First-principles data

Task: estimate the PBE result for Co8Zn5B4 in Cmmm.
Answer: cell volume per atom 10.1 Å^3/atom

Task: estimate the MACE-MPA-0 (machine-learned potential) result for Fe3Co2Mn in P-3m1.
Answer: enthalpy of formation 0.03 eV per atom

Q: What does r2SCAN give for NbW2Si6 in C222 (+2% [100] uniaxial strain)?
A: The calculated Eg is 0.00 eV.

Task: estimate the rSCAN result for Sn2Ge2SeTe3 in Pm (-0.75% uniaxial strain along [100]).
Answer: calculated Eg 0.27 eV

Task: estimate the r2SCAN result for Li5MnF8 in Cmmm.
Answer: net magnetization 0.29 Bohr magnetons per atom

Q: What does AM05 give for RbZn2BO3H2 in R32?
A: The CBM effective mass is 0.64 m₀.

Q: What does PBEsol give for TiCo in Pm-3m (remark: not the ground state)?
A: The maximum spin magnetic moment on a single atom is 0.750 Bohr magnetons.

Task: estimate the MACE-MPA-0+D3(BJ) (machine-learned potential) result for cubic CsO4Cl in F-43m.
Answer: cell volume per atom 21.0 Å^3/atom
Experimentally, CsO4Cl (F-43m) has a volume of 21.01 Å³/atom (diffraction).